Computed values

According to HSE, monoclinic Y2TaAsO8 (space group Cm) (-3% biaxial strain in the (100) plane, other dimensions held) has a theoretical direct band gap of 5.231 eV.

When CsH (Fm-3m) is measured, the band gap is 4.4 eV (at zero pressure). According to GW (G₀W₀@LDA), CsCl-type CsH (space group Pm-3m) has a theoretical direct band gap of 4.483 eV.

At the revPBE level, cubic BaSrZrPbO6 (space group F-43m) shows a theoretical direct band gap of 2.627 eV.

According to HSE06@PBE, hexagonal phosphorus triiodide (space group P63) has a theoretical direct band gap of 2.773 eV.

Experiment gives GaAs (F-43m) a band gap of 1.43 eV (bulk). According to HSE, wurtzite gallium arsenide has a theoretical direct band gap of 0.759 eV.

Experimentally, GeO2 (hexagonal, quartz type, P3121) at ambient pressure has a band gap of 6.6 eV. At the AM05 level, α-quartz germanium dioxide (space group P3221) (at 4.5 GPa) shows a theoretical direct band gap of 3.505 eV.

According to HSE, a sheet of WS2 has a theoretical direct band gap of 2.460 eV.

Experiment gives unstrained RbF (NaCl structure, Fm-3m) a band gap of 10.3 eV. At the HSE06@PBE level, rock-salt rubidium fluoride (space group Fm-3m) (-3% biaxial strain in the (110) plane) shows a theoretical direct band gap of 7.741 eV.

When MoSe1.5Te0.5 (alloy, P63/mmc) is measured, the optical gap is 1.42 eV (1 layer, photoluminescence peak). According to r²SCAN+D3(BJ), orthorhombic ordered MoSe1.5Te0.5 (space group Imm2) has a theoretical direct band gap of 0.957 eV.

At the GGA-PBE level, K2Si2O5 (space group I41/a) (+2% biaxial strain in the (110) plane) shows a theoretical direct band gap of 4.459 eV.

According to LDA, MgScLuO4 (space group I4mm) has a theoretical direct band gap of 3.049 eV.

According to HSE06@PBE, monoclinic Ge2ZnO3 (space group C2/m) has a theoretical direct band gap of 3.139 eV.

At the SCAN level, rhombohedral Pb4Bi2S5Te2 (space group R-3m) shows a theoretical direct band gap of 0.575 eV.

Experimentally, unstrained CdZnSe2 (alloy, F-43m) has a band gap of 2.1 eV (experimental value quoted from Adachi's 2009 compilation). At the HSE level, CdZnSe2 (space group P-3m1) (on the lattice of CdZnTe2) shows a theoretical direct band gap of 2.102 eV.

In experiments on Ga0.5In0.5As (alloy, F-43m), the band gap is 0.72 eV (polycrystal, 300 K, direct, n = 5e16 to 2.5e18 cm-3, photoconductivity). At the PBE0 level, trigonal ordered Ga0.5In0.5As (space group P3m1) shows a theoretical direct band gap of 1.469 eV.

According to BLYP, cubic Ti-Pd-Pt-Sn compound Ti4PdPt3Sn4 (space group P-43m) (+4.5% shear strain between [110] and [001]) has a theoretical direct band gap of 0.618 eV.